{"compound": "Heusler GeMnNi₂", "space_group": "Fm-3m", "method": "DFT-r2SCAN", "magnetic moment [μ_B/atom]": 1.1}
{"compound": "Sr2ZnO3", "space_group": "C2/c", "method": "DFT-HSE06", "calculated minimum direct energy gap [eV]": 4.18, "calculated energy gap including spin-orbit interaction [eV]": 4.17, "D_calc [g/cm^3]": 5.25, "energy above the convex hull of competing phases [meV atom⁻¹]": 13}
{"compound": "BaBr₆K₂", "space_group": "P-1", "method": "r2SCAN+rVV10", "calculated energy band gap [eV]": 2.4}
{"compound": "cinnabar (HgS)", "space_group": "P3₂21", "system": "sulfur-site bismuth", "method": "the study of a defect (r2SCAN+rVV10, against HSE06's band edges)", "mid-gap defect formation energy in the most favourable chemical-potential limit [eV]": 1.63}
{"compound": "BiLuTe₃", "space_group": "R3m", "method": "DFT-r2SCAN", "optical dielectric constant calculated with r2SCAN": 13.41}
{"compound": "Ba₇O₈₈SrTa₃₂", "space_group": "P312", "method": "DFT-r2SCAN", "D_calc [g/cm^3]": 7.98, "energy above the convex hull of competing phases [meV atom⁻¹]": 11, "cohesive energy (E_coh) [eV per atom]": 7.26}
{"compound": "Pd₅Se₂Sn", "space_group": "I4/mmm", "method": "DFT-r2SCAN", "D_calc [g/cm^3]": 8.97, "energy above the convex hull of competing phases [meV atom⁻¹]": 29, "cohesive energy (E_coh) [eV per atom]": 4.02, "density of states at the Fermi level [per eV per atom]": 0.40}
{"compound": "Al₂Bi₆Ca₅", "space_group": "Pbam", "method": "r2SCAN+rVV10", "Wulff shape elongation": 1.13, "flatness of the crystal's equilibrium form": 1.336, "surface area fraction of the dominant form on the equilibrium crystal shape [%]": 36, "average surface energy of the equilibrium crystal shape [J m⁻²]": 0.63, "formation energy ΔE_f for a 5 nm crystallite [eV per atom]": -0.602, "Wadell sphericity of the Wulff polyhedron": 0.92}
{"compound": "Cd₃S₂Te", "space_group": "Fdd2", "system": "interstitial chlorine atom", "method": "the study of a defect in DD-RSH-CAM (with r2SCAN+rVV10's lattice and size correction)", "DD-RSH-CAM donor transition level below the conduction band minimum [eV]": 0.71, "acceptor charge transition level (CTL) of the defect above E_V in DD-RSH-CAM [eV]": 1.39, "min(E_T − E_V, E_C − E_T) for the deepest defect level in DD-RSH-CAM [eV]": 0.71}
{"compound": "MgO₆Ta₂", "space_group": "Pbcn", "experimental value": "MgO6Ta2 (P42/mnm): optical gap 4.28 eV (at an unstated temperature, from the absorption edge in transmission, on a single crystal)", "method": "DFT-HSE06", "calculated energy band gap [eV]": 5.8}
{"compound": "Al₄LaNi₂Zn", "space_group": "Immm", "system": "interstitial iodine atom", "method": "DFT-r2SCAN", "remark": "with one Al atom pushed out of its site", "effective volume of one added iodine atom [Å^3]": 38.6}
{"compound": "HfTi2Ge", "space_group": "Cmcm", "system": "(010) surface", "method": "DFT-r2SCAN", "r2SCAN-calculated hydrogen adsorption energy ΔE_H [eV]": -0.52}
{"compound": "(1 -1 0)-oriented CrLa₈O₂₄Sc₇ surface", "space_group": "P-1", "method": "DFT-r2SCAN", "surface formation energy [J m⁻²]": 1.3}
{"compound": "CdLi₄O₃", "space_group": "R-3m", "method": "DFT-r2SCAN", "formation energy from the elements [eV per atom]": -1.8}
{"compound": "Al₄O₇Sr", "space_group": "C2/c", "system": "compare: mixture", "method": "BEEF-vdW against the same mixture relaxed again", "ΔE vs. competing-phase mixture (BEEF-vdW) [meV atom⁻¹]": -15}
{"compound": "BNbRu", "space_group": "Cmcm", "method": "DFT-r2SCAN", "cell volume per atom [A^3/atom]": 12}